DFT results

Q: What does HSE06 give for Ta5Pt (C2/m)?
A: The computed bandgap is 0.00 eV.

Task: estimate the PBEsol result for Ba4Zn4P2BiSbO2 (P1) (remark: doubtful: it relaxed to a cell whose proportions differ from the given one's by over 8%).
Answer: computed bandgap 0.22 eV

Task: estimate the r2SCAN result for a (11-20)-oriented TiRhGe surface (P63/mmc) (t_film = 8.6 Å).
Answer: computed bandgap 0.00 eV

Task: estimate the HSE06 result for a (110)-oriented Sr4RhAg surface (C2/c) (t_film = 14.3 Å).
Answer: computed bandgap 0.00 eV

Task: estimate the HSE06 result for the (010) surface of LaScNiS3 (P21/m) (3.7 Å film).
Answer: computed bandgap 1.71 eV

Task: estimate the PBEsol result for calcium metagermanate (I4/mcm).
Answer: computed bandgap 1.88 eV

Q: What does PBEsol give for ZnN6 (C2)?
A: The computed bandgap is 3.40 eV.

Task: estimate the PBEsol+D3 result for InAl4As3Sb2 (Imm2).
Answer: computed bandgap 0.91 eV

Task: estimate the HISS result for a (100)-oriented CaNi2Ga2 surface (P4/nmm) (t_film = 4.1 Å).
Answer: computed bandgap 0.00 eV

Task: estimate the HSE06 result for Mg3HgSe4 (Cm).
Answer: computed bandgap 1.60 eV

Q: What does r2SCAN give for Co4CuAl5 (C2/m)?
A: The computed bandgap is 0.00 eV.

Task: estimate the r2SCAN result for Hg3SSeTe (Imm2).
Answer: computed bandgap 0.00 eV

Q: What does HSE06 give for the (110) surface of In3Se2S2 (C2/m) (11.1 Å film)?
A: The computed bandgap is 0.00 eV.

Q: What does HSE06@PBE give for Zn2CdO3 (Cmc21)?
A: The computed bandgap is 1.87 eV.

Task: estimate the HSE03 result for a nanosheet of Ti2Sn3SSe9 (Cm) (2L).
Answer: computed bandgap 0.00 eV

Q: What does HSE06 give for a (100)-oriented Mn3B4 surface (Immm) (t_film = 5.8 Å)?
A: The computed bandgap is 0.00 eV.
When bulk Mn3B4 (Immm) is measured, the band gap is 0 eV (metallic, no gap).

Q: What does HSEsol give for a film with its surfaces parallel to the (110) planes of Hf2RhZn (~9 Å thick, outermost Rh replaced by Cu)?
A: The computed bandgap is 0.00 eV.

Task: estimate the HSE06 result for the (11-20) surface of IrB (P-6m2) (4.5 Å film).
Answer: computed bandgap 0.00 eV

Task: estimate the revTPSS result for FeSi4P4 (P1).
Answer: computed bandgap 1.08 eV
When FeSi4P4 (P1) is measured, the band gap is 1.18 eV (powder, diffuse reflectance).

Q: What does r2SCANh give for In5AlAs6 (R3)?
A: The computed bandgap is 0.99 eV.

Q: What does LDA give for a (11-20)-oriented HgZn2S2Se surface (P3m1) (t_film = 9.9 Å)?
A: The computed bandgap is 1.20 eV.

Q: What does r2SCAN-L give for Hf2STe3 (C2/m)?
A: The computed bandgap is 0.00 eV.

Q: What does HSE06 give for a (010) film of W4B3 (about 8 Å thick)?
A: The computed bandgap is 0.00 eV.

Task: estimate the HSE12s result for Pu4SbP3 (Pm-3m).
Answer: computed bandgap 0.00 eV

Q: What does HSE06 give for a (010)-oriented WInO4 surface (Cmmm) (t_film = 14.1 Å)?
A: The computed bandgap is 0.00 eV.

Task: estimate the HSE06 result for the (010) surface of Sr3Pd2Sn3 (C2/m) (9.3 Å film).
Answer: computed bandgap 0.00 eV

Task: estimate the HSE06 result for a film with its surfaces parallel to the (111) planes of K2VBr6 (~12 Å thick, indexed on the ordered crystal's axes, outermost K replaced by Cs) (remark: doubtful).
Answer: computed bandgap 1.63 eV

Q: What does r2SCAN give for a sheet of TaSn3S6Se2 (Pm) (1 layer)?
A: The computed bandgap is 0.00 eV.

Q: What does HSE06 give for a (010)-oriented Ba2Ir2BGe2 surface (C2/m) (t_film = 4.3 Å)?
A: The computed bandgap is 0.00 eV.

Task: estimate the HSE06 result for a (001)-oriented PtCuAl4 surface (C2/m) (t_film = 21.1 Å).
Answer: computed bandgap 0.00 eV

Task: estimate the HISS result for a (110)-oriented MgScRhPd surface (F-43m) (t_film = 8.9 Å).
Answer: computed bandgap 0.00 eV

Q: What does r2SCAN+D3(BJ) give for a (001)-oriented pseudobrookite-type Sc2TiO5 surface (t_film = 15.0 Å)?
A: The computed bandgap is 3.50 eV.